{"formula": "Pt3Ga5", "sg": "I4/m", "xc": "r2SCAN meta-GGA", "volume [Å³ per atom]": 16.7}
{"formula": "T′-phase La₂CuO₄", "xc": "r²SCAN+U", "volume [Å³ per atom]": 14.4, "measured": "La2CuO4 (Cmce): volume = 13.63 Å³/atom (diffraction)"}
{"formula": "Nb11Mo6ReO48", "sg": "P1", "xc": "HSE06 hybrid DFT", "volume [Å³ per atom]": 13.9}
{"formula": "LaIr2Al9", "sg": "P6/mmm", "xc": "r2SCAN meta-GGA", "volume [Å³ per atom]": 18.8}
{"formula": "Mg₃Si₄O₁₀(O₂)", "sg": "P-1, #2", "xc": "r²SCAN+rVV10", "volume [Å³ per atom]": 11.9}
{"formula": "KAuTe", "sg": "P6₃/mmc, #194", "xc": "r2SCAN meta-GGA", "volume [Å³ per atom]": 31.4, "measured": "volume = 30.36 Å³/atom (diffraction)"}
{"formula": "Ta₂₁Se₄S₃", "sg": "C2/m, #12", "xc": "r2SCAN meta-GGA", "volume [Å³ per atom]": 18.1}
{"formula": "SmUN₂", "sg": "R-3m, #166", "xc": "r2SCAN meta-GGA", "volume [Å³ per atom]": 15.4}
{"formula": "Ir₃Pt₅P₃", "sg": "I4₁md, #109", "xc": "DFT (PBEsol)", "volume [Å³ per atom]": 14.7}
{"formula": "La₂Cd₂PdO₇", "sg": "C2, #5", "xc": "r2SCAN meta-GGA", "volume [Å³ per atom]": 13.5}
{"formula": "ordered Zr₀.₅Ti₀.₅Ni₃", "sg": "P6₃/mmc, #194", "xc": "r2SCAN meta-GGA", "volume [Å³ per atom]": 12.1}
{"formula": "Sr₄Zn₂Sb₂S₃", "sg": "P-3m1, #164", "xc": "r²SCAN+rVV10", "volume [Å³ per atom]": 27.1}
{"formula": "MgIn₁₀Se₁₀S₆", "sg": "R3m, #160", "xc": "r²SCAN+rVV10", "volume [Å³ per atom]": 25.6}
{"formula": "YGa₆Sb₃Se₆", "sg": "P6₃mc, #186", "xc": "r²SCAN+rVV10", "volume [Å³ per atom]": 28.0}
{"formula": "La2SbS5", "sg": "Aea2", "xc": "r2SCAN meta-GGA", "volume [Å³ per atom]": 27.2}
{"formula": "Cu2Ti8O17", "sg": "P-1", "xc": "r²SCAN+U", "volume [Å³ per atom]": 13.4}
{"formula": "Ba4Ge3Bi", "sg": "Amm2", "xc": "r²SCAN+rVV10", "volume [Å³ per atom]": 35.1}
{"formula": "MgSO₄", "sg": "I4₁/a, #88", "xc": "r2SCAN meta-GGA", "volume [Å³ per atom]": 11.5, "measured": "MgSO4 (Pnma): volume = 11.35 Å³/atom (diffraction)"}
{"formula": "chalcopyrite In₀.₅Ga₀.₅As", "xc": "r²SCAN+rVV10", "volume [Å³ per atom]": 25.1}
{"formula": "Na6Ba3Zr26N39", "sg": "P3", "xc": "r2SCAN meta-GGA", "volume [Å³ per atom]": 14.5}
{"formula": "Tl4UO5", "sg": "I4/m", "xc": "r2SCAN meta-GGA", "volume [Å³ per atom]": 19.7}
{"formula": "RaGeO₃", "sg": "P6₃/mmc, #194", "xc": "r2SCAN meta-GGA", "volume [Å³ per atom]": 14.9}
{"formula": "Cu8HgCd15In7BS32", "sg": "P1", "xc": "r²SCANh", "volume [Å³ per atom]": 22.7}
{"formula": "TiWMn₂Fe₂Si₂", "sg": "I-42d, #122", "xc": "r2SCAN meta-GGA", "volume [Å³ per atom]": 11.6}